Calculated properties

| crystal | space group | case | method | result | experimental value |
|---|---|---|---|---|---|
| singly negative NV centre in zinc-blende SiC with a lattice strain of (−1, −1, 0)% and a nuclear spin bath of 2.4% ¹³C and 3.5% ²⁹Si | - | - | VASP (PBE) and PyCCE | contact coupling a of ¹³C at C1 45.4 MHz; nuclear memories per centre 0.579; Ramsey time T2* 1.86 µs | - |
| TlCdCl3 | Pnma | Na on Cd's site | r2SCAN+rVV10 | room-temperature width of the emission band 0.55 eV; defect's Huang-Rhys factor 44.7 | - |
| RuAl with 6% Pt substituted for Ru | - | - | Our DFT code (PBE) | antiphase boundary energy on the glide plane 944 mJ/m²; antiphase boundary energy on the cross-slip plane 1171 mJ/m²; change of the lattice constant by the solute 0.148 % | - |
| Pb2Cd(BO3)2 | No. 147 | - | vdW-DF3-opt2 | volume 15.9 Å³/atom | - |
| Na2CO3 | C2/m | - | DFT (r2SCAN) | net moment 0.00 μB/atom | - |
| HfO2: monoclinic HfO2 with 1 F, 3 O and 1 Si added, and 1 Hf removed, in charge state −1, structure ff3274 | - | - | Our DFT code (PBEsol) | energy from the start -2.48 eV | - |
| Ba2Ag6S5 | P-1 | - | r2SCAN+rVV10 | net moment 0.00 μB/atom | - |
| LiYF4 | I41/a | - | rVV10 | volume 12.2 Å³/atom | volume = 11.93 Å³/atom (diffraction) |
| ScZr3 | I4/mmm | (100) surface | DFT (PBE) | work function 3.60 eV | - |
| 15R-ZnS | R3m | - | hybrid DFT (HSE06) | theoretical least direct gap 3.34 eV; density 4.05 g/cm³; energy above competing phases -603 meV/atom | ZnS (phase not stated): density = 4.079 g/cm³ (300 K); ZnS (sphalerite, F-43m): band gap = 3.7 eV (0 K) |
| Zr9Ni11 | No. 87 | - | DFT (r2SCAN) | energy of formation -0.36 eV/atom | - |
| Zr4Ir4Sb4O | No. 35 | no spin | DFT (r2SCAN) | theoretical band gap 0.24 eV | - |
| Cs2CeB6O12 | No. 148 | - | r2SCAN+rVV10 | theoretical band gap 2.42 eV | - |
| LiScZrTe4 | P3m1 | - | r2SCAN+D4 | volume 27.9 Å³/atom | - |
| Pd on Rh(100), at 425 K and 0.5 ML/s | - | - | PBE hop and exchange barriers with kinetic Monte Carlo | atoms swapped into the seed 0.0 % | - |
| HgSO4 | No. 63 | - | r2SCAN+rVV10 | net moment 0.00 μB/atom | - |